compound, symmetry, system, measured, method, remark, result
orthorhombic strontium stannate, Pnma, -, volume 13.07 Å³/atom (diffraction), HSE06, -, volume 13 Å^3/atom
SrPbHf2O6, Pmma, "Pmma ordering, 67% unlike pairs", -, TPSS, doubtful: it includes the strain energy of another functional's geometry, formation energy from the elements -3.0 eV per atom
LaPtSbO6, P-31m, -, -, r²SCAN+rVV10, -, theoretical VBM–CBM gap 1.4 eV
MnCu2NiTe4, P-42m, -, -, PBEsol, -, volume 23 Å^3/atom
Ag4Sn, R-3m, -, -, TM, -, theoretical VBM–CBM gap 0.0 eV
KNiIn4, Pmma, -, -, PBE, -, largest local magnetic moment (spin contribution) 0.000 μ_B
Hg2CdTe3, I4/mmm, -, -, r2SCAN, -, volume 28 Å^3/atom
MgAu5Zn2, I4/mmm, with the lattice vectors of MgAu5Ag2, -, PBEsol, -, average distance from each atom to its closest neighbor 2.793 Å; mean bond length between the Zn site and its 12 nearest neighbours 2.814 Å